First-principles data

Calculations on Al1 In1 O4 Zn1 (No. 74) with DFT (PBE) yield a hole effective mass mh* harmonically averaged over directions of 1.575 m_e.
With PET-OMAD-S+D3(BJ) (machine-learned potential), we obtain for 2H-CdI2 (No. 164) a volume per atom of 32 Å^3/atom. Experiment gives CdI2 (P3m1) a volume of 35.48 Å³/atom (diffraction).